Calculated properties

According to r²SCAN, a (211)-oriented surface of NiAl intermetallic (Pm-3m) (16.3 Å slab, relaxed in the 1×1 cell, cut between atomic planes 1.17 Å apart, with Ni and Al outermost on both sides) has a vacuum work function of 4.46 eV. When NiAl (CsCl structure (B2), Pm-3m) is measured, the work function is 4.81 eV ((110) face, photoemission low-energy cutoff). According to RPBE//rev-vdW-DF2, a (111)-oriented surface of IrSi (iridium silicide) (Pnma) (outer planes as cut: Si/Ir/Ir/Si at depths of 0.0/0.8/1.1/1.9 Å, axes: 5.6 × 3.3 × 6.3 Å) (remark: not checked against measurements; the surface reconstructs far from this termination) has a vacuum work function of 4.78 eV. Measurements on IrSi (Pnma) find a work function of 5.08 eV (photoemission in UHV). At the rev-vdW-DF2 level, a (100)-oriented surface of Rh2Si (rhodium silicide) (Pnma) (outer planes as cut: Si/Si/Rh/Rh at depths of 0.0/0.3/0.7/1.4 Å, axes: 5.5 × 3.9 × 7.4 Å) (remark: not checked against measurements) shows a vacuum work function of 4.87 eV. At the PBEsol level, Al(111) with Ge in a quarter of its top layer (remark: the added element's arrangement is assumed) shows a vacuum work function of 4.16 eV. At the LDA on rescaled PBEsol geometries level, the (3 -1 1) face of TiN (titanium nitride) (Fm-3m) (unreconstructed, vicinal to (100), lowest-energy edge termination in PBEsol at midway chemical potentials, whose least coordinated atom is N with 3 neighbours, with 0.5 more N atoms per period than the crystal and its terraces would have) (remark: not checked against measurements) shows a vacuum work function of 4.80 eV. At the RPBE level, Si-doped Ru(0001) with 0.25 ML Si substituted in the surface layer (remark: the added element's arrangement is assumed) shows a vacuum work function of 4.62 eV. According to r²SCAN+rVV10//rev-vdW-DF2, a (10-12)-oriented surface of NbSi2 (niobium silicide) (P6422) (outer planes as cut: Nb/Nb/Si/Si at depths of 0.0/0.4/0.5/0.8 Å) (remark: not checked against measurements) has a vacuum work function of 3.84 eV. In experiments on NbSi2 (P6222), the work function is 4.19 eV (298 K). At the r²SCAN level, cleavage through a sheet of V on Cu sites in the (111) plane of Cu (Fm-3m) (4.52 V per nm² or 1 per 4 primitive cells of the plane, neutral cell, cut between atomic planes 2.06 Å apart, with V on the relaxed surface after cleaving) shows a vacuum work function (of the face with V) of 4.63 eV.